Calculated properties

We ran MS2 on NaYbP2S6 in P-1 and found that its a-axis lattice constant is 6.942 Å, its b-axis lattice constant is 7.104 Å, its c lattice constant is 9.136 Å, its lattice angle α is 87.08 °, its β is 88.29 ° and its γ is 88.42 °. Experimentally, Li2CdGeS4 (Pmn21) has a = 7.737, b = 6.85, c = 6.369 Å (single crystal, 295 K, single-crystal X-ray diffraction, on the paper's own axes). When Li2CdGeS4 in Pmn21 is calculated with r²SCAN0, the a-axis lattice constant is 7.742 Å, the b-axis lattice constant is 6.840 Å and the c lattice constant is 6.376 Å. Experimentally, EuMg2Sb2 (P-3m1) has a = 4.695, c = 7.724 Å (X-ray diffraction). When EuMg2Sb2 in P-3m1, trigonal is calculated with PBE, the a-axis lattice constant is 4.726 Å and the c lattice constant is 7.670 Å. In the lab, GeO2 (P42/mnm) shows a = 4.4, c = 2.9 Å (tetragonal). We ran optB86b-vdW on rutile germanium dioxide and found that its a-axis lattice constant is 4.444 Å and its c lattice constant is 2.896 Å. When KInS2 in C2/c, monoclinic is calculated with HSEsol, the a-axis lattice constant is 10.965 Å, the b-axis lattice constant is 10.963 Å, the c lattice constant is 14.985 Å and the β is 101.03 °. When NaBrO3 (P213) is measured, a = 6.72 Å (G0_1 (NaClO3 type), diffraction). We ran HSE06 on sodium bromate in P2_13, cubic and found that its a-axis lattice constant is 6.742 Å. As measured, AgF (Fm-3m) has a = 4.93 Å (NaCl type). When rock-salt AgF in Fm-3m is calculated with PBE+D3, the a-axis lattice constant is 4.960 Å. Experimentally, Ti3AlC2 (P63/mmc) has a = 3.079, c = 18.589 Å (polycrystal, Rietveld refinement). When titanium aluminum carbide 312 in P6_3/mmc, hexagonal is calculated with LDA, the a-axis lattice constant is 3.028 Å and the c lattice constant is 18.338 Å. In experiments on ScRh (Pm-3m), a = 3.206 Å (CsCl type). We ran PBE+D3 on CsCl-type ScRh and found that its a-axis lattice constant is 3.187 Å. As measured, BiNbO4 (Pnna) has a = 5.683, b = 11.717, c = 4.985 Å (diffraction, on the paper's own axes). We ran r²SCAN+rVV10 on BiNbO4 in Pnna and found that its a-axis lattice constant is 5.677 Å, its b-axis lattice constant is 11.664 Å and its c lattice constant is 4.988 Å. We ran HSE06+D3 on blue bronze K3Mo10O30 and found that its a-axis lattice constant is 18.202 Å, its b-axis lattice constant is 7.475 Å, its c lattice constant is 9.860 Å and its β is 118.32 °. When Pb2V2O5(SeO3)2 in P-1, triclinic is calculated with PBE, the a-axis lattice constant is 6.973 Å, the b-axis lattice constant is 7.300 Å, the c lattice constant is 10.093 Å, the lattice angle α is 97.39 °, the β is 93.14 ° and the γ is 95.36 °. Measurements on HfRu (Pm-3m) find a = 3.225 Å (diffraction). When B2 HfRu in Pm-3m, cubic is calculated with HSE06, the a-axis lattice constant is 3.218 Å. As measured, YMg (Pm-3m) has a = 3.797 Å (diffraction). When B2 YMg in Pm-3m, cubic is calculated with rVV10, the a-axis lattice constant is 3.788 Å. In experiments on MgTi2O5 (Cmcm), a = 3.745, b = 9.728, c = 9.99 Å (diffraction, on the paper's own axes). We ran r²SCAN+D4 on karrooite (MgTi2O5) in Cmcm and found that its a-axis lattice constant is 3.722 Å, its b-axis lattice constant is 9.704 Å and its c lattice constant is 9.988 Å. Measurements on MnPtSn (F-43m) find a = 6.264 Å (polycrystal). When C1b MnPtSn is calculated with B3LYP, the a-axis lattice constant is 6.343 Å. As measured, PbVO3Cl (Pnma) has a = 10.03, b = 5.273, c = 7.173 Å (295 K, powder X-ray diffraction, on the paper's own axes). We ran HSE06 on PbVO3Cl in Pnma, orthorhombic and found that its a-axis lattice constant is 10.524 Å, its b-axis lattice constant is 5.261 Å and its c lattice constant is 7.447 Å. Measurements on NaCrSi2O6 (C2/c) find a = 9.572, b = 8.709, c = 5.268 Å (single crystal, single-crystal X-ray diffraction, on the paper's own axes). When NaCrSi2O6 in C2/c is calculated with SCAN, the a-axis lattice constant is 9.565 Å, the b-axis lattice constant is 8.689 Å, the c lattice constant is 5.268 Å and the β is 107.73 °. As measured, Cr2GaC (P63/mmc) has a = 2.88, c = 12.61 Å (MAX phase). When chromium gallium carbide in P6_3/mmc, hexagonal is calculated with HSEsol, the a-axis lattice constant is 2.945 Å and the c lattice constant is 12.547 Å. As measured, Fe2(SeO3)3 (P63/m) has a = 7.872, c = 7.326 Å (single crystal, single-crystal X-ray diffraction). We ran PBE on ferric selenite in P6_3/m, hexagonal and found that its a-axis lattice constant is 8.154 Å and its c lattice constant is 7.493 Å. In experiments on Fe2BP3O12 (P63/m), a = 8.035, c = 7.416 Å (293 K, diffraction). We ran optB86b-vdW on Fe2BP3O12 in P6_3/m, hexagonal and found that its a-axis lattice constant is 8.019 Å and its c lattice constant is 7.457 Å. When Ni2TiSn (Fm-3m) is measured, a = 6.089 Å (diffraction). When L21 Ni2TiSn is calculated with AM05, the a-axis lattice constant is 6.033 Å. In experiments on CaGa2O4 (Pna21), a = 10.189, b = 7.725, c = 9.032 Å (diffraction, on the paper's own axes). When calcium gallate in Pna2_1, orthorhombic is calculated with PBE0, the a-axis lattice constant is 10.332 Å, the b-axis lattice constant is 7.776 Å and the c lattice constant is 9.169 Å. Experiment gives Ba2BiFeS5 (Pnma) a = 12.096, b = 8.893, c = 8.824 Å (orthorhombic Pnma, powder, 300 K, synchrotron XRPD Rietveld, on the paper's own axes). We ran HSEsol on Ba2BiFeS5 in Pnma, orthorhombic and found that its a-axis lattice constant is 12.037 Å, its b-axis lattice constant is 8.835 Å and its c lattice constant is 8.802 Å. When Mn2B (I4/mcm) is measured, a = 5.148, c = 4.208 Å (CuAl2 type, X-ray diffraction). When tetragonal Mn2B in I4/mcm is calculated with vdW-DF-cx, the a-axis lattice constant is 5.027 Å and the c lattice constant is 4.090 Å. When Hf3Ge2 (P4/mbm) is measured, a = 7.06, c = 3.72 Å (U3Si2 type). We ran PBEsol on Hf3Ge2 in P4/mbm, tetragonal and found that its a-axis lattice constant is 7.078 Å and its c lattice constant is 3.657 Å. Experiment gives Cd3P2 (P42/nmc) a = 8.76, c = 12.3 Å (Zn3P2 type). We ran HSE06+D3 on α-Cd3P2 in P42/nmc and found that its a-axis lattice constant is 8.664 Å and its c lattice constant is 12.130 Å. As measured, PbTiO3 (P4mm) has a = 3.904, c = 4.152 Å (tetragonal perovskite, 300 K). We ran BLYP on macedonite (lead titanate) (remark: it relaxed far from the starting structure) and found that its a-axis lattice constant is 3.862 Å and its c lattice constant is 5.040 Å. When YPtSb (F-43m) is measured, a = 6.538 Å (MgAgAs type). We ran BLYP on YPtSb in F-43m and found that its a-axis lattice constant is 6.739 Å. Measurements on SrMoO4 (I41/a) find a = 5.371, c = 11.964 Å (tetragonal). We ran LAK on tetragonal strontium molybdate and found that its a-axis lattice constant is 5.436 Å and its c lattice constant is 12.073 Å. In the lab, SeO2 (P42/mbc) shows a = 8.37, c = 5.06 Å (selenolite). We ran PBE0 on α-selenium dioxide and found that its a-axis lattice constant is 8.587 Å and its c lattice constant is 5.076 Å. As measured, GeS (Pnma) has a = 10.44, b = 3.65, c = 4.3 Å (diffraction, on the paper's own axes). When orthorhombic GeS in Pnma is calculated with optB88-vdW, the a-axis lattice constant is 10.707 Å, the b-axis lattice constant is 3.686 Å and the c lattice constant is 4.394 Å.